Computed values

DFT-r2SCAN predicts that Pd2PtCu4 (space group R-3m) has an average volume per atom of 13 Å³/atom.
DFT-r2SCAN gives Li13Zn11N12 (space group P3m1) an incompressibility of 123 GPa.
r2SCAN+U, of the electrons alone, at long wavelengths predicts that La2MoO6 (space group I41/acd) has a linear birefringence of 0.018 and an index of refraction (n) of 2.051.
In experiments on Na2O2 (P-62m), the volume is 12.40 Å³/atom (diffraction). DFT-PBEsol gives sodium peroxide (space group Cmce) an average volume per atom of 13 Å³/atom.
DFT-r2SCAN gives Li2Pt2B (space group P4/mbm) (face: (0 0 1)) a Wulff-averaged surface energy of 1.29 J/m2, a dominant facet family's share of the equilibrium crystal shape (ECS) area of 34 %, a flatness of the equilibrium crystal shape of 1.66, an elongation of the Wulff shape of 1, a sphericity of the Wulff shape of 0.91 and a formation energy ΔE_f for a 5 nm crystallite of -0.492 eV atom⁻¹.
DFT-r2SCAN gives Pd3Se8 (space group R-3) a D_calc of 6.67 g/cm^3, a ΔE vs. competing phases of 32 meV/atom, a cohesion energy of 3.19 eV atom⁻¹ and a density of states at the Fermi level of 0.58 per eV per atom.
DFT-r2SCAN gives LiFe7Co16Sn7P (space group R3m) a net spin moment of 1.4 μB per atom.
DFT-r2SCAN gives a lanthanum fluoride selenide(10-13) slab (space group P63/mmc) a surface energy per unit area of 0.8 J/m2.